Calculated properties

Ca2FeN2 in C2/m was studied in HSE06 (remark: not the ground state; doubtful), where its computed band-gap energy equals 0.61 eV.

Within BEEF-vdW, YMn2Ge2 in I4/mmm is found to have a computed band-gap energy of 0.00 eV.

MgAgInSe3 in Cm was studied in revTPSS, where its computed band-gap energy equals 0.41 eV.

Within rSCAN, CaInSiH in P3m1 (in the unit cell of CaInGeH) is found to have a computed band-gap energy of 0.60 eV.

Within DD-RSH-CAM, Cd4Zn4S7Se in P3m1 (in the unit cell of Mg4Zn4S7Se) is found to have a computed band-gap energy of 2.48 eV.

Rb2NaAgTiSe4 in C222 (pressure: 8 GPa) was studied in r2SCAN+D3(BJ)-ATM, where its computed band-gap energy equals 1.30 eV.

Within LDA, LaSc3O6 in R-3 (in the unit cell of YSc3O6) is found to have a computed band-gap energy of 4.04 eV.

GeSn in Pmna was studied in HSE06, where its computed band-gap energy equals 0.00 eV.

Within r2SCAN, La2PdSi in Amm2 (on the lattice of La2CuSi) is found to have a computed band-gap energy of 0.00 eV.

fluorite calcium fluoride (uniaxial [110] strain of +2%, laterally clamped) was studied in HISS, where its computed band-gap energy equals 10.44 eV. In experiments on unstrained CaF2 (Fm-3m), the band gap is 12.2 eV.

La3CuSnSe7 in P6_3 (uniaxial [11-20] strain of -4.5%, laterally clamped) was studied in HSE06, where its computed band-gap energy equals 2.13 eV.

Ti2Bi5Se12 in C2/m was studied in HSE06, where its computed band-gap energy equals 0.00 eV.

Sc2Ru4ZnGa in P4/mmm was studied in HSE06, where its computed band-gap energy equals 0.00 eV.

Cs2SrF4 in I4/mmm ((001) biaxial strain, ε = -0.5%) was studied in BLYP, where its computed band-gap energy equals 5.64 eV.

Within HSE06, Nb5Cr in Cmmm ((010) biaxial strain, ε = -2.4%) is found to have a computed band-gap energy of 0.00 eV.

Within vdW-DF3-opt1, Sn2PbSi5 in P-42m (-1.5% uniaxial strain along [001]) is found to have a computed band-gap energy of 0.00 eV.

Within PBEsol, HgCd3Se2Te2 in Amm2 (on the lattice of PbCd3Se2Te2) is found to have a computed band-gap energy of 0.17 eV.

BaPbI in R-3m (+3% uniaxial strain along [11-20]) was studied in rVV10, where its computed band-gap energy equals 0.00 eV.

Within BLYP+D3(BJ)+SOC, SbAsN6 in R3 is found to have a computed band-gap energy of 0.87 eV.

Within HSE03, Mo2CuAl in P4/mmm (on the lattice of Ti2CuAl) is found to have a computed band-gap energy of 0.00 eV.

lithium scandate (LiScO2) in I4_1/amd (in the unit cell of LiAlO2) was studied in mBJ, where its computed band-gap energy equals 4.82 eV.

Within r2SCAN, WMnMoAl in F-43m (in the unit cell of WMnFeAl) is found to have a computed band-gap energy of 0.00 eV.

Within B1WC, MgZnO2 in Pmmn (-1.5% biaxial strain in the (100) plane) is found to have a computed band-gap energy of 4.00 eV. Experiment gives Mg0.5Zn0.5O (alloy) a band gap of 4.5 eV (film, metastable solid solution).

ordered CdS0.2Se0.8 in I-4m2 was studied in HSE06, where its computed band-gap energy equals 1.58 eV.

Within TASK, La2GeMoO8 in I-4 ((001) biaxial strain, ε = +2.4%) is found to have a computed band-gap energy of 3.04 eV.

Ca2LaTaO6 in R-3 was studied in HSE06, where its computed band-gap energy equals 5.37 eV.

L12 Fe3Ga in Pm-3m (+3% shear, axes [001] and [110]) was studied in r2SCAN+rVV10, where its computed band-gap energy equals 0.00 eV.

Within r2SCANh, antifluorite magnesium germanide in Fm-3m is found to have a computed band-gap energy of 0.77 eV. As measured, it has a band gap of 0.57 eV.

ordered PbGe0.4Si0.6 in R3m (in the unit cell of Sn5Ge2Si3) was studied in HSE06, where its computed band-gap energy equals 0.00 eV.

Within AM05, silver(II) fluoride (AgF2) in P2_1/c is found to have a computed band-gap energy of 0.00 eV. Experimentally, AgF2 (alpha-AgF2, Pbca) has a band gap of 2.2 eV (ceramic, spectroscopic ellipsometry).

Within HSE12s, Zr2Ta2CoIrSi4 in C222 is found to have a computed band-gap energy of 0.00 eV.

TaNbCo6Al4 in I4/mmm was studied in WC, where its computed band-gap energy equals 0.00 eV.